When C3Si11 (R3m) is calculated with DFT-HSE06, the calculated energy band gap is 0.00 eV. We ran DSH on CaSnC4N4S4 (C2) and found that its calculated energy band gap is 4.43 eV. We ran DFT-PBEsol on Si₃C₂ (#8) and found that its calculated energy band gap is 0.00 eV. We ran DFT-PBEsol on Cu₂InBSe₄ (#82) and found that its calculated energy band gap is 0.57 eV. When hafnium oxysulfide (#129) is calculated with MGGAC, the calculated energy band gap is 1.80 eV. We ran rVV10 on Hf₂SnSe₆ (#164) (+1.5% biaxial strain in the (0001) plane, other dimensions held) and found that its calculated energy band gap is 0.32 eV. We ran PBEsol+DMFT on χ-WCo₃ (-3% uniaxial strain along [0001], other dimensions held) and found that its calculated energy band gap is 0.00 eV. When strontium orthoplumbate (#11) (at 4 GPa) is calculated with DD-PBE0+SOC, the calculated energy band gap is 4.07 eV. When Sr2PbO4 (Pbam) is measured, the optical gap is 1.75 eV (roughly, at room temperature, by diffuse reflectance, on a powder). We ran DFT-PBEsol on InPd (#194) (on the lattice of InCu) and found that its calculated energy band gap is 0.00 eV. In experiments on unstrained InPd (B2, Pm-3m), the band gap is 0 eV (a metal, no gap). We ran optPBE-vdW on ordered Sc₀.₇₅Al₀.₂₅N (#38) and found that its calculated energy band gap is 2.32 eV. When CaPt₄Ag (#216) is calculated with DFT-r2SCAN, the calculated energy band gap is 0.00 eV. We ran HSE03 on SrCd₂O₃ (#71) (on the lattice of SrZn2O3) and found that its calculated energy band gap is 1.18 eV. When hexagonal Al₄SiC₄ (+1.5% uniaxial strain along [11-20]) is calculated with DFT (LDA), the calculated energy band gap is 1.00 eV. Experimentally, unstrained Al4SiC4 (hexagonal wurtzite-type Al4SiC4, P63mc) has a band gap of 2.5 eV (phase modulated spectroscopic ellipsometry). We ran DFT-HSE06 on PbSi₅ (#12) (+2.4% biaxial strain in the (001) plane) and found that its calculated energy band gap is 0.68 eV. We ran DFT-HSE06 on Be3CdS4 (P-43m) and found that its calculated energy band gap is 4.20 eV. We ran DFT-r2SCAN on BaCaPdGa (#160) and found that its calculated energy band gap is 0.00 eV. When Bi₄Se₃O₄ (#38) is calculated with mBJ, the calculated energy band gap is 1.34 eV. We ran rSCAN on ordered MoSn₁.₅Si₀.₅ (#42) and found that its calculated energy band gap is 0.00 eV. When MgCdZn2Se4 (R3m) (on the lattice of MgCdZn2S4) is calculated with r2SCAN+D3(BJ), the calculated energy band gap is 1.94 eV. When CuP (#63) (on the lattice of RuP) is calculated with DFT-HSE06, the calculated energy band gap is 0.00 eV. When cinnabar mercuric telluride is calculated with rev-vdW-DF2, the calculated energy band gap is 0.36 eV. In the lab, HgTe (F-43m) shows a band gap of 0.0 eV (300 K). When In3Al3NP5 (P3m1) (+1.5% uniaxial strain along [1-100], other dimensions held) is calculated with r2SCANh (remark: doubtful), the calculated energy band gap is 0.25 eV. When Fe₂CoNiPd₄P₄ (#121) is calculated with mTASK, the calculated energy band gap is 0.00 eV. When AuCu₃ (#47) is calculated with DFT-HSE06, the calculated energy band gap is 0.00 eV. When AuCu3 (phase not stated) is measured, the band gap is 0 eV (metallic, no gap).